Calculated properties

With GGA-PBEsol, we obtain for Y2TiPd6 (P6/mmm) (with the lattice vectors of Y2TiCu6) a density of states N(E) averaged over approximately EF ± 0.2 eV of 0.907 states/eV per atom, a spin polarization P close to the Fermi level of 7.28 % and a highest spin moment of any atom of 0.579 μB.

Calculations on La2PtAuGa4Al8 (I4/mmm) with PET-OMat-S (machine-learned potential) yield a cell volume per atom of 19.6 Å³/atom.

With r²SCAN, we obtain for YRu2Zn3 (P6/mmm) an a of 5.162 Å, a c lattice constant of 4.258 Å, a ρ of 8.232 g/cm3 and an average nearest-neighbor distance ⟨dNN⟩ of 2.654 Å.

With r²SCAN, we obtain for NaAg3HfTe4 (P-43m) a me* of 2.49 m₀.

Calculations on Mg3AlSn4 (Pmmm) with GGA-PBEsol yield a cell volume per atom of 22.8 Å³/atom.

With r²SCAN, we obtain for Cu4AlInS6 (Cm) (+1% uniaxial strain along [001]) a cell volume per atom of 19.0 Å³/atom.

With PBEsol+SOC, we obtain for PuRu (Pm-3m) ([110] axis strained uniaxially by +1.6%) (remark: doubtful) a total magnetic moment per atom of 1.92 μB per atom.

Calculations on ZrCoGe (Pnma) (+0.5% biaxial strain in the (001) plane) with r²SCAN+SOC yield a calculated band-gap energy of 0.00 eV.

With HSE, we obtain for Cu2NbVO6 (R3) (-1.5% uniaxial strain along [0001]) a calculated band-gap energy of 1.87 eV.

With r²SCAN, we obtain for Ga5Al2P3Sb4 (R3m) (biaxially strained by +3% in the (0001) plane) a calculated band-gap energy of 0.00 eV.

Calculations on Cd2MnReO6 (Fm-3m) with r²SCAN (remark: doubtful) yield a ΔHf of -1.38 eV per atom.

Calculations on CsBe4As3 (P4/mmm) with HSE yield a cell volume per atom of 18.7 Å³/atom.

Calculations on Rh4PtSi2 (R-3m) with r²SCAN yield a stiffness matrix element C33 of 206.2 GPa, a stiffness matrix element C44 of 96.09 GPa, a νH of 0.400, a polycrystalline P-wave velocity of 4.966 km/s, a transverse acoustic velocity vT in polycrystalline form of 2.025 km/s and a Debye temperature from elastic constants of 280.9 K.

Calculations on C14H12CoN2O10 (P-1) (at a pressure of 8 GPa) with LDA yield a total magnetic moment per atom of 0.00 μB per atom.

With r²SCAN, we obtain for Ti2Ir (I4/mcm) (with the lattice vectors of Zr2Ir) a density of states N(E) averaged over approximately EF ± 0.2 eV of 1.131 states/eV per atom.

With GGA-PBEsol, we obtain for YGe3 (Cmcm) (at a pressure of 2 GPa) a density of states N(E) averaged over approximately EF ± 0.2 eV of 0.310 states/eV per atom.

With SCAN, we obtain for CuAg3 (Pm-3m) (remark: doubtful) a density of states N(E) averaged over approximately EF ± 0.2 eV of 0.323 states/eV per atom.

Calculations on LaAuSeSO8 (P3m1) with TM (remark: doubtful) yield a hole effective mass (harmonic mean over directions) of 5.367 m₀.

Calculations on an atomically thin sheet of WTiSeS3 with r²SCAN+rVV10 yield a ΔHf of -0.97 eV per atom.

Calculations on ordered GaSe0.75S0.25 (P63mc) ([1-100] axis strained uniaxially by +1.2%) with r²SCAN+D3(BJ) (remark: doubtful) yield a c lattice constant of 31.78 Å.

With HSE, we obtain for Ti3Ru2Al (P4/mmm) a calculated band-gap energy of 0.00 eV.

Calculations on NiO (I4/mmm) (++− spin pattern) with PBEsol+U+SOC yield a highest spin moment of any atom of 1.764 μB and a maximum absolute site-resolved orbital moment m_orb of 0.173 μB. As measured, NiO (rock salt, Fm-3m) has an ordered moment of 2 μB (for Ni).

Calculations on Ti4IrNi3 (R-3m) (+1.6% biaxial strain in the (0001) plane) with LDA yield a density of states N(E) averaged over approximately EF ± 0.2 eV of 1.338 states/eV per atom.

With PET-OMAD-S+D3(BJ) (machine-learned potential), we obtain for C28H20F4N6 (P21/m) (at a pressure of 3 GPa) a cell volume per atom of 8.5 Å³/atom. In experiments on C28H20F4N6 (P21/m) at ambient pressure, the volume is 10.27 Å³/atom (150 K, diffraction).

With r²SCAN, we obtain for NiAg2CuO4 (P2/m) a cell volume per atom of 11.5 Å³/atom.

Calculations on NaP3O8 (C2/m) with DD-r²SCANH yield an onset energy of strong light absorption (abs. coeff. 10/μm) of 10.49 eV, a reflectance at 589 nm of 4.292 %, a refractive index at 589 nm of 1.523, a k at 589 nm of 0.000, a refractive index at 193 nm of 1.589 and a k at 193 nm of 0.000.

Calculations on FrKGaAgCl6 (F-43m) with RS-DDH yield a calculated band-gap energy of 3.25 eV.

Calculations on VCo2Ga (P4/mmm) (P4/mmm ordered phase, 67% dissimilar pairs) with BEEF-vdW yield a density of states N(E) averaged over approximately EF ± 0.4 eV of 0.888 states/eV per atom, a spin polarization P close to the Fermi level of 52.28 % and a highest spin moment of any atom of 0.761 μB.

Calculations on Zr4NO (I41md) with GGA-PBEsol yield a cell volume per atom of 15.7 Å³/atom.

With r²SCAN, we obtain for BaCa2Sn (Cmcm) a cell volume per atom of 40.0 Å³/atom.

With AM05, we obtain for Pt6CoSi7 (P4/mmm) a density of states N(E) averaged over approximately EF ± 0.4 eV of 0.427 states/eV per atom.

With OFR2, we obtain for Cs2AgSiBr5Cl (I4mm) a density of states N(E) averaged over approximately EF ± 0.2 eV of 0.137 states/eV per atom.